Calculated properties

## trigonal BaMoAsO6 [P312]
r2SCAN+U results
magnetization M: 0.00 μ_B/atom

## monoclinic Na5MoO5 [C2/m]
r2SCAN+U results
mean Bader charge on sodium atoms: 0.85 e
mean Bader charge on molybdenum atoms: 2.60 e
mean Bader charge on oxygen atoms: -1.37 e

## orthorhombic ordered CsCuSe0.5S0.5 [Amm2]
r2SCAN+rVV10 results
E above hull: 2 meV atom⁻¹
cohesive energy (E_coh): 3.46 eV/atom
crystal density: 4.09 g/cc

## Y7AsS5 [Cmcm]
r2SCAN results
bulk resistivity times mean free path along the axis where the product is largest: 40.9 ×10⁻¹⁶ Ω m²
degree of transport spin polarisation: 4 %

## trigonal CsYSnBr6 [P312]
r2SCAN + SOC results
r2SCAN+SOC band gap: 3.45 eV

## Y3Pd [Pnma]
r2SCAN results
magnetization M: 0.18 μ_B/atom

## hexagonal V3Pd4 [P6/mmm]
r2SCAN results
E_form: -0.16 eV/atom

## monoclinic VSe4I [C2/c]
r2SCAN+rVV10 results
Bader volume averaged over V sites: 9.5 Å³
Bader volume averaged over Se sites: 28.4 Å³
Bader volume averaged over I sites: 42.2 Å³

## BiMgTi(PO4)3 [R3c]
r2SCAN results
single-crystal elastic constant C11: 237 GPa
single-crystal elastic constant C12: 109 GPa
single-crystal elastic constant C13: 49.4 GPa
single-crystal elastic constant C33: 139 GPa
single-crystal elastic constant C44: 54.9 GPa
single-crystal elastic constant C14: 4.3 GPa

## tetragonal LiGeBS4 [I-4]
r2SCAN shifted to the HSE06 gap results
index of refraction at 589 nm for light polarized perpendicular to the c-axis: 2.40
refractive index n in the crystallographic c direction at λ = 589 nm: 2.38

## Mg5RhAu6 [Immm]
r2SCAN results
color coordinate L*: 87
a*: -1
b* coordinate in CIELAB colour space: 0.00
C*: 1

## ZrTi2NiPd3As4 [Pm]
r2SCAN results
Fermi-level density of states: 0.17 per eV per atom

## anti-Ruddlesden–Popper Ba4As2O
r2SCAN+rVV10 results
occupation n_2p per O atom: 5.3
band center ε_2p − E_VBM of occupied O states: -2.79 eV

## triclinic RbSO4F [P-1]
r2SCAN results
electric field gradient Vzz at Rb: -2.02 ×10²¹ V/m²
Rb-site field-gradient asymmetry parameter: 0.80
magnitude of the Rb quadrupole coupling constant: 6.53 MHz
position of the highest-frequency peak in the rubidium NQR spectrum: 3.60 MHz
electric field gradient Vzz at S: 7.78 ×10²¹ V/m²
S-site field-gradient asymmetry parameter: 0.02

## monoclinic La2Pd6Sb [C2/m]
r2SCAN results
minimum Pd–Sb interatomic distance: 2.62 Å
minimum La–Pd interatomic distance: 3.00 Å

## orthorhombic La2Pt6ZnP [Pmmn]
r2SCAN results
bulk resistivity times mean free path along the axis where the product is largest: 22.4 ×10⁻¹⁶ Ω m²

## NaTlCd2O4 [I4/mmm]
r2SCAN results
mean Bader charge on sodium atoms: 0.86 e
mean Bader charge on thallium atoms: 1.50 e
mean Bader charge on cadmium atoms: 1.25 e
mean Bader charge on oxygen atoms: -1.22 e

## Sc4Pd2Pt [R-3m]
r2SCAN results
mean Bader charge on scandium atoms: 1.55 e
mean Bader charge on palladium atoms: -2.09 e
mean Bader charge on platinum atoms: -2.04 e

## ramsdellite MnO2
r2SCAN+U results
occupation n_3d per Mn atom: 4.8
band center ε_3d − E_VBM of occupied Mn states: -4.04 eV
occupation n_2p per O atom: 4.9
band center ε_2p − E_VBM of occupied O states: -3.13 eV

## ScRh3 [I4/mmm]
r2SCAN results
E_form: -0.61 eV/atom
experiment: ScRh3 (Pm-3m): formation enthalpy -206.8 kJ/mol (powder, direct synthesis calorimetry)

## Co3Ni [P4/mmm]
r2SCAN results
wavelength of the dip in reflectivity: 500 nm
R at the reflectance dip: 59 %

## rhombohedral Nb3VSe8 [R-3m]
r2SCAN+rVV10 results
magnitude of the V quadrupole coupling constant: 4.57 MHz
position of the highest-frequency peak in the vanadium NQR spectrum: 0.978 MHz

## trigonal CaGa2Ge2 [P-3m1]
r2SCAN results
reflectivity at 450 nm: 58 %
reflectivity at 550 nm: 50 %
reflectivity at 633 nm: 50 %
reflectivity at 650 nm: 50 %

## TlPuSn2Cl8 [P-1]
r2SCAN+U results
E_form: -1.55 eV/atom

## tetragonal CrMnAl2 [P4mm]
r2SCAN results
mean Bader charge on chromium atoms: -0.26 e
mean Bader charge on manganese atoms: -0.49 e
mean Bader charge on aluminum atoms: 0.37 e

## rhombohedral CaY [R-3m]
r2SCAN results
normalized volume derivative of the magnetic moment, (V/M)(dM/dV): -0.38
K: 27.8 GPa

## Gd2Zr2O5Se2 [I4/mmm]
r2SCAN results
electric field gradient Vzz at Gd: 5.83 ×10²¹ V/m²
Gd-site field-gradient asymmetry parameter: 0.00
magnitude of the Gd quadrupole coupling constant: 179 MHz
position of the highest-frequency peak in the gadolinium NQR spectrum: 89.6 MHz
electric field gradient Vzz at Zr: 5.09 ×10²¹ V/m²
Zr-site field-gradient asymmetry parameter: 0.00

## monoclinic C18H13NO [C2/c]
r2SCAN+rVV10 results
occupation n_2p per N atom: 3.1
band center ε_2p − E_VBM of occupied N states: -6.02 eV

## hexagonal La3PdSn3Ge2 [P-62m]
r2SCAN results
occupation n_4p per Ge atom: 2.7
barycentre of the filled part of the Ge 4p band referenced to the Fermi energy: -2.45 eV

## monoclinic C12H15NO [P21]
r2SCAN+rVV10 results
minimum C–H interatomic distance: 1.08 Å
minimum C–N interatomic distance: 1.16 Å
minimum C–O interatomic distance: 1.21 Å
smallest carbon–carbon separation d_min: 1.33 Å

## orthorhombic MgAu4 [Imma]
r2SCAN results
Fermi-level density of states: 0.28 per eV per atom

## monoclinic Mg3RhGa4 [C2/m]
r2SCAN results
mean Bader charge on magnesium atoms: 1.52 e
mean Bader charge on rhodium atoms: -1.45 e
mean Bader charge on gallium atoms: -0.78 e